How well do first-principles methods describe C12H16F4O4 (P-1)?

### Volume
| source | value | notes |
|---|---|---|
| r²SCAN+rVV10 | 8.26 Å³/atom | calculated |
| expt. | 9.14 Å³/atom | 291 K, diffraction |